intermetallic CoPt2Ni (C2/m, #12) / EAM (force field) / highest Γ-point phonon frequency of the simulation cell: 245.1 cm-1
CsLiCdO2 (P3m1) / GGA-PBEsol / harmonic average of the effective mass of holes over crystal directions: 1.015 m₀ / GH: 25.89 GPa / polycrystalline Young's modulus (Hill): 67.90 GPa / elastic stiffness constant C11: 85.82 GPa / elastic stiffness constant C12: 33.83 GPa
magnesium mercury oxide (Mg5HgO6) (C2/m, #12) / r2SCAN meta-GGA / electron effective mass m*: 0.34 m₀
intermetallic Sr2IrPtIn4 (Amm2, #38) / PET-OMat-S (machine-learned potential) / lowest zone-center optical phonon frequency (negative if imaginary): 62.42 cm-1
YIr2GeP (I4mm, #107) / GGA-PBEsol / electrical resistivity at 300 K: 22.0 μΩ cm
intermetallic Zr6CuIn (Pm-3, #200) / HSE06 hybrid DFT / mean density of states in a window of roughly ±0.2 eV centred on EF: 0.816 states/eV per atom / GH: 54.02 GPa / polycrystalline Young's modulus (Hill): 136.9 GPa / elastic stiffness constant C11: 196.4 GPa / elastic stiffness constant C12: 48.48 GPa / elastic stiffness constant C44: 43.68 GPa
francium copper silver sulfide (Fr2CuAgS4) (Amm2, #38) / GGA-PBEsol / bulk modulus: 17 GPa
InGaS2 (Pmn21), -1.6% uniaxial strain along [010] / r2SCAN meta-GGA (remark: without LO-TO splitting) / highest phonon wavenumber at q = 0 (without LO–TO splitting): 377 cm-1
Ti2Au2NiCuZn2 (P-4m2, #115) / HSE06 hybrid DFT / theoretical band gap: 0.00 eV
Zn3CdSSeTe2 (Cm, #8) / HSE06 hybrid DFT / highest Γ-point phonon frequency of the simulation cell: 276.5 cm-1 / ΔE_mix vs. I-42m Cd4SSeTe2 and I-42m Zn4SSeTe2: 5.928 meV atom⁻¹
sodium thallium aluminum fluoride (NaTl2AlF6) (Fm-3m, #225) / BLYP / electron effective mass m*: 0.51 m₀
yttrium lutetium sulfide (YLu3S8) (P1, #1) / r2SCAN+rVV10 / formation energy per atom: -2.04 eV/atom
CdSe (cadmium selenide) (P4_2/mnm, #136) / r2SCAN0 / V/N: 30.0 A^3/atom [expt.: CdSe (P63mc): volume = 28.05 Å³/atom (diffraction)]
tantalum silicide (Ta3Si) (I4/mmm, #139) / r2SCAN+rVV10 (remark: doubtful: it includes the strain energy of another functional's geometry) / formation energy per atom: -0.10 eV/atom [expt.: Ta3Si (P42/n): formation enthalpy = -36.9 kcal/mol (298 K)]
ZrHfS3Te (P3m1, #156), +1% equibiaxial strain in (0001) / r2SCAN+rVV10 / V/N: 25.2 A^3/atom
strontium calcium zinc sulfide (SrCaZnS3) (C2/c, #15) / MACE-MPA-0+D3(BJ) (machine-learned potential) / V/N: 21.8 A^3/atom
intermetallic Hf2Pd3Ag (P4mm, #99), uniaxial strain ε = +1% along [001] / PET-OMat-S (machine-learned potential) / V/N: 17.6 A^3/atom
Mo2Pt2Se7Te (P3m1, #156), at the lattice parameters of Zr2Pt2Se7Te / r2SCAN meta-GGA / net magnetic moment μ: 0.35 μB/atom
KHS (potassium bisulfide) (P2_1/m, #11), +1.2% equibiaxial strain in (001) / GGA-PBEsol / lowest zone-center optical phonon frequency (negative if imaginary): 47.34 cm-1 / mean high-frequency relative permittivity: 2.945 / directionally averaged long-wavelength refractive index: 1.716
Zr2S2SeTe (P3m1, #156) / TM (remark: doubtful: it includes the strain energy of another functional's geometry) / formation energy per atom: -1.41 eV/atom
intermetallic TiNi5 (Cmmm, #65) / MEAM (force field) / V/N: 11.6 A^3/atom
MgZnSeTe (I212121), at 8 GPa / r2SCAN meta-GGA (remark: without LO-TO splitting) / highest phonon wavenumber at q = 0 (without LO–TO splitting): 336 cm-1
CsRbHfBr4I2 (Cm, #8) / GGA-PBEsol / bulk modulus: 10 GPa
titanium tin telluride (TiSnTe4) (P3m1, #156) / r2SCAN+rVV10 (remark: without LO-TO splitting) / highest phonon wavenumber at q = 0 (without LO–TO splitting): 236 cm-1
BaCdOS (P6_3mc, #186) / r2SCAN meta-GGA (remark: without LO-TO splitting) / highest phonon wavenumber at q = 0 (without LO–TO splitting): 521 cm-1
Ba2CdWO6 (I4/m), at 6 GPa / N12-SX / V/N: 14.2 A^3/atom
CaAl2ZrO6 (R3) / SG4 (remark: doubtful) / electron effective mass m*: 2.04 m₀
KIBr2 (R-3m, #166) / HSEsol / electron effective mass m*: 0.70 m₀
gold tungsten sulfide (Au2WS4) (I-42m, #121), at the lattice parameters of Ag2WS4 / DFT-LDA / lowest zone-center optical phonon frequency (negative if imaginary): 40.98 cm-1
Zn3Hg3SeTe5 (Pmm2) / GGA-PBEsol / formation energy per atom: -0.28 eV/atom
ZrHfNi2Ge4 (P4mm) / MACE-MPA-0 (machine-learned potential) / formation energy per atom: -0.56 eV/atom
intermetallic Ba2MgIn3 (Cm, #8) / r2SCAN meta-GGA / formation energy per atom: -0.54 eV/atom